Q: What does r²SCAN give for kesterite copper zinc germanium sulfide?
A: The V/N is 18.5 Å^3/atom.

Q: What does r²SCAN give for La12Ni23Rh36Cu (P-6m2)?
A: The V/N is 16.0 Å^3/atom.

Task: estimate the r²SCAN result for RbMo3S3 (P63/m).
Answer: mass per unit volume 4.92 g cm⁻³ and crystal binding energy relative to isolated atoms 4.73 eV per atom

Task: estimate the r2SCAN+rVV10 result for rock-salt MgSe (Fm-3m).
Answer: formation energy from the elements -1.47 eV per atom
Experimentally, MgSe (Fm-3m) has a formation enthalpy of -272 kJ/mol (NaCl type (B1), 298 K).

Q: What does r²SCAN give for CuHf6N4 (Cmcm)?
A: The mass per unit volume is 13.33 g cm⁻³, the energy above the convex hull of competing phases is 11 meV/atom, the crystal binding energy relative to isolated atoms is 7.04 eV per atom and the total density of states (TDOS) at EF is 0.25 per eV per atom.

Task: estimate the r²SCAN result for the (10-10) surface plane of yttrium hexacyanocobaltate (P63/mmc) (ISPIN = 1).
Answer: E_vac − E_VBM 7.29 eV

Q: What does r2SCAN+rVV10 give for the (111) surface of double perovskite LiBa2ReO6 (Fm-3m) (remark: about 1.1 eV more on a face of like energy)?
A: The CBM depth below vacuum (semi-local functional) is 2.57 eV and the ionisation energy I at the semilocal level is 4.86 eV.

Task: estimate the r2SCAN+rVV10 result for Tl4GeI6 (P4/mnc).
Answer: formation energy from the elements -0.62 eV per atom

Task: estimate the r2SCAN+rVV10 result for ZnGaSnSb3 (Cm).
Answer: elongation of the Wulff polyhedron 1.06

Task: estimate the HSE06 with spin-orbit coupling where it matters, at 300 K result for Ag3GeP7 (P21/m).
Answer: valence-band DOS effective mass md* from HSE06 1.00 mₑ

Task: estimate the r²SCAN result for the (13-1) surface plane of CuSn2Sb3 (Cc).
Answer: surface energy per unit area 0.50 J/m2

Task: estimate the r²SCAN result for gallium(III) sulfide (C2/c).
Answer: V/N 22.7 Å^3/atom
In experiments on Ga2S3 (Cc), the volume is 21.34 Å³/atom (294 K, diffraction).

Task: estimate the r²SCAN result for Ti15SbS32 (R-3m).
Answer: bulk modulus B0 52 GPa

Q: What does PBEsol give for the (201) surface plane of Sn5Te7 (C2/m)?
A: The surface energy per unit area is 0.23 J/m2.

Q: What does r2SCAN+rVV10 give for the (01-1) surface plane of In3AsSe6 (P-1) (remark: perhaps lowered by a distortion)?
A: The surface energy per unit area is 0.30 J/m2.

Q: What does r²SCAN give for Ca2RuSi2 (Immm)?
A: The shear modulus is 50 GPa and the modulus of elasticity in tension is 125 GPa.

Task: estimate the r²SCAN result for the (221) surface plane of CrNiRh2 (P4/mmm).
Answer: work function Φ 4.44 eV

Task: estimate the a hydrogen-like model (on r2SCAN+rVV10's band mass) result for Mg_In in InGa2As3 (Cc) (remark: a hydrogen-like estimate).
Answer: acceptor transition level relative to the valence band maximum 0.02 eV and deepest defect level measured from the nearest band edge 0.02 eV

Q: What does r2SCAN+rVV10 give for strontium tellurate (Pbcn)?
A: The V/N is 15.2 Å^3/atom.
In the lab, it shows a volume of 15.40 Å³/atom (295 K, diffraction).

Task: estimate the r²SCAN result for MgCdTeSe (R3m) (element: Mg).
Answer: average Mg 2p3/2 screening shift 1.21 eV

Q: What does r²SCAN give for the (101) surface plane of TaFeSi (Pnma)?
A: The surface energy per unit area is 2.88 J/m2.

Q: What does r2SCAN+rVV10 give for v_Se× in Hg2CdSe3 (Cc) (under selenium-rich conditions)?
A: The formation energy E_f is 1.70 eV.

Q: What does r²SCAN give for LiTiIrAl (F-43m)?
A: The formation energy from the elements is -0.79 eV per atom.

Task: estimate the r²SCAN result for Sc5CO5 (C2/m).
Answer: shear modulus 116 GPa and modulus of elasticity in tension 285 GPa